formula  symmetry  system  theory  result  experiment
bytízite (Cu3SbSe3)  -  on the r2SCAN structure  G0W0@r²SCAN, plus r²SCAN's shift by spin-orbit coupling  calculated least direct gap 1.40 eV  -
BaTi2O5 (barium dititanate)  Pnma, no. 62  electron transport  r²SCAN + spin-orbit coupling  highest power factor over relaxation time (600 K) 17 ×10¹⁰ W/(m K² s)  -
SiO2 (100) (I-42d) with a Cu6Sn5 (100) overlayer  -  -  r²SCAN+rVV10  interface dipole -0.54 eV  -
HgC3NH4Cl2  P-1, no. 2  -  r²SCAN+rVV10  quadrupole coupling size (Hg) 396 MHz; highest NQR line (Hg) 204 MHz  -
ZnPtYGe2  I-4m2, no. 119  -  DFT-r2SCAN  field gradient's asymmetry (Ge) 0.05  -
Mn2RuIr  P4/mmm  193Ir Mössbauer spectrum  DFT-r2SCAN  quadrupole splitting (Ir) 1.29 mm/s; field gradient Vzz (Ir) 8.37 ×10²¹ V/m²; field gradient's asymmetry (Ir) 0.00  -
In4PtBa  Pmma, no. 51  -  DFT-r2SCAN  field gradient Vzz (Pt) 4.66 ×10²¹ V/m²; field gradient's asymmetry (Pt) 0.78  -
wurtz-stannite MgCu2SiS4  -  on the r2SCAN structure  G0W0@HSE06  calculated band gap 3.6 eV  band gap 3.2 eV (powder, UV/Vis/NIR diffuse reflectance)